Calculated properties

When SrNiAuAg in R3m is calculated with SCAN (remark: doubtful: it includes the strain energy of another functional's geometry), the heat of formation is -0.25 eV per atom.
When Ga7P2Bi3Sb2 in R3m, No. 160 is calculated with vdW-DF2 (remark: doubtful: it includes the strain energy of another functional's geometry), the heat of formation is -0.03 eV per atom.
We ran r²SCAN on Sc3MnIn2 in P4/mmm, No. 123 (remark: doubtful) and found that its heat of formation is -0.43 eV per atom.
When Pb3CdSn2Se6 in Amm2, No. 38 is calculated with rSCAN (remark: doubtful: it includes the strain energy of another functional's geometry), the heat of formation is -0.56 eV per atom.
When marcasite-type OsP2 is calculated with LDA (remark: doubtful: it includes the strain energy of another functional's geometry), the heat of formation is -0.61 eV per atom. As measured, it has a formation enthalpy of -31.5 kcal/mol (298 K).
We ran GGA-PBEsol on TaZr2 in Cmmm, No. 65 and found that its heat of formation is 0.16 eV per atom.
We ran r²SCAN on Ni2PdCu3P6 in R-3 and found that its heat of formation is -0.15 eV per atom.
We ran PET-OMat-S (machine-learned potential) on Sr2Cu2GeSi in P4mm and found that its heat of formation is -0.35 eV per atom.
When PdAuCuSn2 in P3m1, No. 156 is calculated with PET-OMat-S (machine-learned potential), the heat of formation is -0.22 eV per atom.
When In3Ga3NPSb4 in Pmm2, No. 25 is calculated with LAK (remark: doubtful: it includes the strain energy of another functional's geometry), the heat of formation is -0.14 eV per atom.
We ran RPA@r²SCAN on MgIn2SiN4 in I-42m, No. 121 and found that its heat of formation is -0.62 eV per atom.
We ran LDA on Al2Se2Te in I41md, No. 109 (remark: doubtful: it includes the strain energy of another functional's geometry) and found that its heat of formation is -0.67 eV per atom.
When V6PtSi in Pm-3, No. 200 is calculated with MS-B86bl, the heat of formation is -0.48 eV per atom.
When In3Ga2AlAs6 in P-4m2 is calculated with GGA-PBEsol, the heat of formation is -0.26 eV per atom.
When SrGa2 in P6/mmm, No. 191 is calculated with r²SCAN+SOC, the heat of formation is -0.61 eV per atom.
We ran HSE on VWIrAu in Pmmm and found that its heat of formation is -0.04 eV per atom.
When SrCaPt2Ga4 in Amm2, No. 38 is calculated with OFR2 (remark: doubtful: it includes the strain energy of another functional's geometry), the heat of formation is -0.77 eV per atom.
When Tl2In3P3S3 in Pm is calculated with HSE, the heat of formation is -0.26 eV per atom.
We ran optPBE-vdW on K2Mg2AsSb in P4mm, No. 99 and found that its heat of formation is -0.69 eV per atom.
When CrB-type NiB is calculated with HSE (remark: doubtful: it includes the strain energy of another functional's geometry), the heat of formation is -0.24 eV per atom. Measurements on NiB (Cmcm) find a formation enthalpy of -46 kJ/mol (quoted from thermochemical reference data).
We ran PET-OMat-S (machine-learned potential) on SrIrCoSi2 in I-4m2 and found that its heat of formation is -0.69 eV per atom.
We ran r²SCAN on LaNi2Ga5 in Immm, No. 71 and found that its heat of formation is -0.57 eV per atom.
When In2Ga3N5 in I-4m2 is calculated with r²SCAN+D3(BJ), the heat of formation is -0.42 eV per atom.
We ran PET-MAD-S 1.6 (machine-learned potential) on HfTa2W3C6 in P4mm, No. 99 and found that its heat of formation is -0.32 eV per atom.
We ran r²SCAN on CaNi2SiAs in I4mm and found that its heat of formation is -0.72 eV per atom.
When Y2CuGa in P4/mmm is calculated with GGA-PBEsol, the heat of formation is -0.43 eV per atom.
When In2SnS5 in P1, No. 1 is calculated with PET-MAD-S 1.6 (machine-learned potential), the heat of formation is -0.56 eV per atom.
We ran GGA-PBEsol on Al6As5Sb in Pmm2, No. 25 and found that its heat of formation is -0.37 eV per atom.
When In5PAs2Sb2 in R3m is calculated with GGA-PBEsol, the heat of formation is -0.11 eV per atom.
When YIr in P63/mmc, No. 194 is calculated with MACE-MPA-0 (machine-learned potential), the heat of formation is -0.75 eV per atom. In experiments on YIr (Pm-3m), the formation enthalpy is -132 kJ/mol (powder, direct synthesis calorimetry at 1473 K).
When CsRb2K3TeS2Se3 in P1, No. 1 is calculated with LAK (remark: doubtful: it includes the strain energy of another functional's geometry), the heat of formation is -1.10 eV per atom.
When HfZr2GeO8 in C2/m, No. 12 is calculated with OFR2, the heat of formation is -3.04 eV per atom.